DFT results

formula, space group, case, functional, remark, result, observed
CdAsO3, -, freestanding sheet, GGA-PBEsol, -, electron affinity 6.17 eV, -
LaScTa2O8, C222, -, AM05, -, cell volume per atom 14.8 Å³/atom, -
ordered In0.5Ga0.5Se, P63mc, "freestanding sheet, 1 layer thick", PBE+D3(BJ), -, hole conductivity effective mass (directional harmonic mean) 3.410 m₀, -
ZrGe2Si3O12, P1, -, r²SCAN, doubtful: the cell and its end members may not have kept one structure, energy relative to the composition-weighted average of GeSiO4 and ZrSiO4 in their P2 forms 2.359 meV/atom, -
ZrTiVN3, P3m1, -, rSCAN, -, average DOS within approximately ±0.4 eV of the Fermi level 0.517 states/eV per atom, -
YInP2 (11-20) surface, R-3m, d_slab = 8.0 Å, GGA-PBE, -, electron affinity 3.87 eV, -
BiSbTe3, -, "sheet, under +3% of biaxial strain in its plane", HSE, doubtful, VBM depth below vacuum 5.54 eV, -
eta2-AlCu (100) surface, C2/m, d_slab = 6.0 Å, WC, -, average DOS within approximately ±0.2 eV of the Fermi level 0.345 states/eV per atom, -
Li2BiNbO6, R-3, "(11-20) surface, 7.7 Å film", MACE-MPA-0 (machine-learned potential), -, γ_surf 0.72 J/m^2, -
wurtzite GeC, P63mc, "(10-10) surface, 11.3 Å film, hydrogen-capped", r²SCAN, -, electron affinity 1.53 eV, -
zinc-blende GaAs, F-43m, "(110) surface, 12.2 Å film", HSE06@PBE, -, VBM depth below vacuum 5.27 eV, "ionisation energy 5.4 eV (single crystal, (110) face, cleaved surface, photoelectric yield spectra)"
fcc metallic silver (111) surface, -, d_slab = 12.0 Å, r2SCAN+D3(BJ), -, vacuum work function 4.46 eV, "work function 4.5 eV (single crystal, (111) face, 298 K, UPS secondary electron cutoff)"
MgZn5O6 (10-10) surface, P31m, d_slab = 9.9 Å, HSE06@PBE, -, VBM depth below vacuum 7.73 eV, -
silver chromium diselenide, R3m, with +1% equibiaxial strain applied parallel to (0001), r2SCAN+rVV10, -, largest single-site spin moment (m_max) 2.962 μB, "AgCrSe2 (R3m): ordered moment 2.53 μB (for Cr, at 1.5 K, by neutron diffraction, on a powder)"
SnSi11, P3m1, "Sb substituting for Si (site 7 of 11), 1 in 44", PW91, doubtful: it includes the strain energy of another functional's geometry, energy of substitution 0.91 eV, -
HfAl, P4/mmm, -, r²SCAN, -, average DOS within approximately ±0.4 eV of the Fermi level 0.651 states/eV per atom, -
TiNb2TaC4, P2/m, "neutral Nb vacancy (site 1 of 2), 32-atom cell, from the pure elements", GGA-PBEsol, doubtful: it includes the strain energy of another functional's geometry, defect formation enthalpy ΔHf 5.60 eV, -
Mg2SnSiP4, I-4, -, MACE-MPA-0 (machine-learned potential), -, cell volume per atom 23.2 Å³/atom, -
CuAu-ordered In0.5Ga0.5Sb, P-4m2, -, r²SCAN, -, energy relative to the composition-weighted average of InSb and GaSb in their F-43m forms 18.91 meV/atom, -
CoCuAl (110) surface, F-43m, d_slab = 9.8 Å, GGA-PBE, "doubtful: the cells may differ in a second way, such as a distortion that only some of them made, so their differences needn't come from the stated change", mean NN distance 2.381 Å; z_max − z_min of the slab's atomic positions 8.293 Å; shortest interatomic distance d_min 2.227 Å, -
Ga2PBi (11-20) surface, R3m, d_slab = 8.4 Å, GGA-PBEsol, doubtful: it includes the strain energy of another functional's geometry, γ_surf 0.41 J/m^2, -
ordered Mg1.5Zn0.5In, P-62m, "neutral hydrogen interstitial, 36 atoms per supercell, pure elements as reference", r2SCAN+SOC, doubtful: it includes the strain energy of another functional's geometry, defect formation enthalpy ΔHf 0.29 eV, -
NbNiSi, P42/mmc, -, AM05, doubtful: it includes the strain energy of another functional's geometry, enthalpy of formation -0.10 eV/atom, -
Sn3Se2S4, P-1, "freestanding sheet, 2 monolayers", PBE+D3(BJ), -, cleaving energy 0.34 J/m^2, -